DFT results

- Al₂LuSi₂ (space group P3̄m1), biaxially strained by +1.6% in the (0001) plane, cell otherwise fixed: HSE06 hybrid DFT computed bandgap energy 0.00 eV
- ZrSi2 (space group Cmcm), -1.5% uniaxial strain along [100]: DFT-LDA density of states within about 0.2 eV of the Fermi energy 0.246 states/eV per atom
- B₄ScY (space group Immm): MS2 density of states within about 0.2 eV of the Fermi energy 0.308 states/eV per atom
- KGeO6I (space group P312): r2SCAN meta-GGA computed bandgap energy 3.47 eV
- AsBaMn (space group P4/nmm): r2SCAN+D3(BJ) (remark: doubtful: it relaxed to a cell whose proportions differ from the given one's by over 8%) net magnetization 1.32 μ_B/atom
- CaGeK₂O₄ (space group I4̄): DFT (PBEsol) cell volume per atom 17.4 Å³ per atom
- LaRhTe (space group F4̄3m): PBEsol+DMFT computed bandgap energy 0.58 eV
- In2Ga3AsBi4 (space group R3m): DFT (PBEsol) incompressibility 42 GPa
- Nb₃S₈Ti (space group R3m): PBEsol+SOC net magnetization 0.08 μ_B/atom
- C₂HgN₂S₂ (space group P2₁/c): DFT-LDA (remark: doubtful: it includes the strain energy of another functional's geometry) ΔHf 0.31 eV per atom; vs measured: C2HgN2S2 (thiocyanate, C2/m): formation enthalpy = 48 kcal/mol (single crystal)
- L12-ordered CoPd₃: PET-OMat-S (machine-learned potential) softest optical mode frequency at q = 0 (negative if unstable) 131.8 cm⁻¹
- CaNb₂O₆ (space group C2/m): r2SCAN+D3(BJ)-ATM mean electronic dielectric constant ε∞ 3.961, zero-frequency electronic refractive index (directional average) 1.990; vs measured: CaNb2O6 (Pbcn): refractive index = 2.07 (along a, alpha index)
- Al₂GeSe (space group I4̄2d), +3% (001) biaxial strain: DFT (PBEsol) softest optical mode frequency at q = 0 (negative if unstable) 82.93 cm⁻¹
- CaO (space group F4̄3m): AM05 cell volume per atom 17.5 Å³ per atom; vs measured: CaO (Fm-3m): volume = 13.91 Å³/atom (diffraction)
- AlCu₂Sn₃ (space group Fmm2), under uniaxial strain of -3.6% in the [010] direction, other dimensions fixed: r2SCAN meta-GGA average nearest-neighbor distance 2.714 Å, shortest Sn–neighbor distance in the first coordination shell 2.735 Å, distance from tin to the furthest atom in its first coordination sphere 3.490 Å
- NbNiGe (space group P63mc): r2SCAN+rVV10 ΔHf -0.46 eV per atom
- MgBeSi2As4 (space group I-4): SevenNet-l3i5 (machine-learned potential) elastic constant C44 32.73 GPa, Poisson's ratio νH in the Hill approximation 0.331, polycrystalline P-wave velocity 5.110 km s⁻¹, shear sound speed (polycrystalline) 2.571 km s⁻¹, Debye temperature from elastic constants 308.0 K
- ordered Mg₀.₈Hg₀.₂S₀.₂Te₀.₈ (space group R3m): DFT (PBEsol) cell volume per atom 31.3 Å³ per atom
- Cu₃Sn (space group I4/mmm): SG4 softest optical mode frequency at q = 0 (negative if unstable) 108.2 cm⁻¹
- AsCPV₂ (space group P2/m): LDA (VWN) density of states within about 0.4 eV of the Fermi energy 0.516 states/eV per atom
- I₄Li₂Mg (space group Cmmm): HSE06 hybrid DFT computed bandgap energy 4.39 eV
- ordered LaPtSb₀.₂₅P₀.₇₅ (space group Imm2): DFT (PBEsol) computed bandgap energy 0.00 eV
- Al₂As₃PSr₃ (space group C2), ε_[100] = -1.2%, uniaxial: HSE06 hybrid DFT cell volume per atom 26.3 Å³ per atom
- S₆SnZr₂ (space group C2/m): r2SCAN+rVV10+SOC cell volume per atom 23.1 Å³ per atom